Simulation summary

## D019 Fe₃Ga [P6₃/mmc], -1.6% biaxial strain parallel to (10-10)
HSE results
remark: doubtful
atomic volume: 13 Å3/atom
expt.: unstrained Fe3Ga (Pm-3m): volume 12.67 Å³/atom (diffraction)

## lanthanum cobalt phosphide (LaCoP) [I4₁md], +1.6% biaxial strain parallel to (001)
LDA results
atomic volume: 18 Å3/atom

## HfS₂Se₂Ti [P-3m1]
rVV10 results
remark: doubtful: it relaxed to a cell whose proportions differ from the given one's by over 8%
atomic volume: 23 Å3/atom

## cesium lithium manganese telluride (CsLiMnTe₂) [I-4m2], -0.8% biaxial strain parallel to (001)
HSE results
remark: not the ground state
atomic volume: 33 Å3/atom

## MgTiCuZn intermetallic [F-43m]
HSE results
atomic volume: 15 Å3/atom

## beta-BMo [Cmcm], +2.4% biaxial strain parallel to (100)
revTPSS results
atomic volume: 11 Å3/atom
expt.: unstrained BMo (I41/amd): volume 10.23 Å³/atom (diffraction)

## La2PdZnAs2O2 [P-4m2]
HSE results
atomic volume: 19 Å3/atom

## Li2GaF5 [P4/mmm]
r²SCAN results
atomic volume: 13 Å3/atom